Task: estimate the DFT (r2SCAN) result for Ca₂MgAg₄Al₃ (space group #115).
Answer: volume 21 Å³/atom

Q: What does hybrid DFT (HSE06) give for Zr3Pd4In2 (space group P-3m1)?
A: The volume is 18 Å³/atom.

Q: What does TM give for Ta₂O₅ (space group #12) (under 3 GPa pressure)?
A: The volume is 13 Å³/atom.
In the lab, Ta2O5 (Pmmm) at ambient pressure shows a volume of 12.73 Å³/atom (diffraction).

Task: estimate the SevenNet-0 (machine-learned potential) result for Sr₂CdH₆ (space group #164).
Answer: volume 13 Å³/atom

Q: What does DFT (r2SCAN) give for In₂S₃ (space group #9) ([010] axis strained uniaxially by -4.5%)?
A: The volume is 26 Å³/atom.
Experimentally, unstrained In2S3 (R-3c) has a volume of 21.83 Å³/atom (diffraction).

Task: estimate the hybrid DFT (HSE06) result for Pt₅PbP (space group #123) (-2.4% equibiaxial strain in (110)).
Answer: volume 16 Å³/atom

Task: estimate the PET-MAD-S 1.6 (machine-learned potential) result for MgHg₃S₄ (space group #160).
Answer: volume 25 Å³/atom

Task: estimate the DFT (r2SCAN) result for Fe₂Co₅Zn (space group #139).
Answer: volume 11 Å³/atom

Task: estimate the DFT (r2SCAN) result for Mn₆B₂Si (space group #71) (-0.8% equibiaxial strain in (100)).
Answer: volume 9 Å³/atom

Task: estimate the DFT (PBEsol) result for HfZrTi2O8 (space group Cm) (-0.8% biaxial strain in the (001) plane).
Answer: volume 13 Å³/atom

Task: estimate the EAM (force field) result for Ta₅Pd (space group #12).
Answer: volume 18 Å³/atom

Q: What does DFT (r2SCAN) give for MgCd₃Se₃Te (space group #156)?
A: The volume is 30 Å³/atom.

Q: What does r2SCAN+rVV10 give for TiNbRh2Cu (space group Ama2)?
A: The volume is 15 Å³/atom.

Task: estimate the PET-OMat-S (machine-learned potential) result for YMnNiGe2 (space group I-4m2).
Answer: volume 17 Å³/atom

Q: What does DFT (r2SCAN) give for RuZr₅N₅ (space group #12) ([100] axis strained uniaxially by +3%)?
A: The volume is 13 Å³/atom.

Q: What does DFT (r2SCAN) give for HfZr₃O₈ (space group #1)?
A: The volume is 11 Å³/atom.

Q: What does hybrid DFT (HSE06) give for Y₃RhAgPdGa₃ (space group #174) ([112̄0] axis strained uniaxially by -0.75%)?
A: The volume is 20 Å³/atom.

Task: estimate the DFT (r2SCAN) result for Mg₂Be₂ZnTe₅ (space group #160) (under 1 GPa pressure).
Answer: volume 23 Å³/atom

Task: estimate the r2SCAN+rVV10 result for Ge₃Ga₂Se₃Te₃ (space group #160).
Answer: volume 25 Å³/atom

Q: What does hybrid DFT (HSE06) give for Ag₅PO₄Te (space group #129)?
A: The volume is 17 Å³/atom.

Q: What does DFT (r2SCAN) give for Cu₂HfTe₃ (space group #44)?
A: The volume is 29 Å³/atom.
As measured, Cu2HfTe3 (C2/m) has a volume of 24.42 Å³/atom (diffraction).

Q: What does DFT (r2SCAN) give for TaFeN₄ (space group #18)?
A: The volume is 9 Å³/atom.

Task: estimate the PBEsol+D3 result for CaSn2O5 (space group C2/c).
Answer: volume 14 Å³/atom

Task: estimate the r2SCAN-L result for Sc₆O₆SeS₂ (space group #162).
Answer: volume 14 Å³/atom